Calculated properties

Ca1 F8 Mg3 [Pm3̄m] by DFT (PBEsol) → mean electronic relative permittivity 2.228, long-wavelength refractive index (mean over directions) 1.492, birefringence (extraordinary less ordinary index) 0.000
Cu3Au-type MnNi₃ by DFT (PBEsol) → net magnetic moment 1.20 μB per atom [observed: saturation moment per atom = 1.015 μB (ordered, annealed 3 weeks at 470 C, extrapolated to infinite field and 0 K, specific magnetization)]
Hg4 S1 Te3 [P4̄3m], arsenic-for-tellurium substitution (As_Te), 1 in 12 by DFT (PBEsol) → substitution energy 0.78 eV
hafnium diselenide (HfSe₂) [P6₃/mmc], atomically thin sheet, 2 layers by DFT-LDA → theoretical smallest direct gap 0.940 eV [observed: bulk HfSe2 (1T, P-3m1): smallest direct gap = 2.02 eV (reflectivity)]
Ge1 Mo1 Si5 W2 [Cm], neutral germanium-on-silicon antisite (Ge_Si) (next to 1 Mo, 5 Si and 4 W), 27-atom cell, from the pure elements by r²SCAN+SOC (remark: doubtful: it includes the strain energy of another functional's geometry) → formation energy 0.73 eV
C1 N2 Zr3(001) [Immm], 9.9 Å film by DFT-LDA → surface energy 2.96 J/m²
SnBiSbSe4 [R3m], neutral Bi vacancy, 28-atom cell by rev-vdW-DF2 → theoretical widest gap near the Fermi level 0.343 eV, theoretical gap between filled and empty levels 0.000 eV
As6 Ga5 In1(010) [Cm], 18.6 Å film by DFT-LDA (remark: doubtful: the result may owe much to the strain of another method's geometry) → theoretical band gap 0.42 eV
cubic boron arsenide, neutral arsenic-on-boron antisite (As_B), 54-atom cell by PBE+D3 → theoretical widest gap near the Fermi level 0.457 eV, theoretical gap between filled and empty levels 0.000 eV [observed: undoped BAs (cubic (zinc blende), F-43m): band gap = 1.82 eV (single crystal, 300 K, UV-visible absorption)]
niobium iron antimonide (NbFeSb) [F4̄3m], (110) face, 16.8 Å film by r²SCAN+rVV10 (remark: doubtful) → work function 4.18 eV
ilmenite-type LiTaO3 [R-3] by DFT (PBEsol) (remark: doubtful: it includes the strain energy of another functional's geometry) → formation energy -2.69 eV per atom [observed: LiTaO3 (hexagonal, R3c): formation enthalpy = -1419.2 kJ/mol (298 K)]
O4 Si1 Sn1(110) [I4₁/amd], 7.0 Å film by revPBE+D3(BJ) → ionization potential 7.88 eV